Simulation summary

According to PET-OMat-S (machine-learned potential), Cr<sub>2</sub>HfN<sub>4</sub>W (P3m1) has a formation enthalpy of -0.7 eV per atom. According to HSE06, In2PAs (P-4m2) has a theoretical min. direct gap of 0.960 eV. According to PBEsol, wurtzite indium arsenide (remark: without LO-TO splitting) has a highest-frequency Γ mode without LO–TO splitting of 210 cm⁻¹. Experiment gives InAs (P63mc) a highest zone-centre phonon of 217.2 cm⁻¹ (nanostructure, 78 K, Raman scattering). According to PBE+U, As<sub>2</sub>Co<sub>5</sub>GdP (Cmcm) has a mean atomic volume of 14 A^3/atom. According to PBEsol, Mg<sub>5</sub>O<sub>7</sub>Zn<sub>2</sub> (C2/m) has a lowest zone-center optical phonon frequency (negative if imaginary) of 159.2 cm⁻¹, a mean electronic dielectric constant ε<sub>∞</sub> of 3.776 and a static refractive index n(0) averaged over directions of 1.943. At the LDA level, CdHgSe<sub>2</sub> (R3m) (-2% biaxial strain parallel to (0001)) shows an E<sub>strain</sub> of 5.838 meV atom⁻¹ and a mean in-plane normal stress in the tension-positive convention of -1.655 GPa. According to PBEsol, Al<sub>3</sub>GaO<sub>8</sub>Zn<sub>2</sub> (Cm) has a theoretical min. direct gap of 2.117 eV. At the PBE level, a sheet of AsSbSTe2 (+1.6% biaxial strain in its plane) shows an E<sub>strain</sub> of 3.851 meV atom⁻¹ and a mean normal membrane stress (tension positive) of 1.327 N/m. According to PBE, Al<sub>2</sub>RhRu (Pm) has a mean atomic volume of 14 A^3/atom. At the SevenNet-l3i5 (machine-learned potential) level, Si2CO6 (C2) (at 2 GPa) shows a mean atomic volume of 10 A^3/atom. According to non-SCC DFTB (tight binding), stishovite (SiO2) (P42/mnm) (+1.5% uniaxial strain along [100]) has an E<sub>strain</sub> of 1.731 meV atom⁻¹ and a uniaxial stress (tension positive) of 5.094 GPa. According to HSE06@PBE, H<sub>4</sub>N<sub>2</sub>SeZn (P2<sub>1</sub>) has a theoretical min. direct gap of 3.623 eV.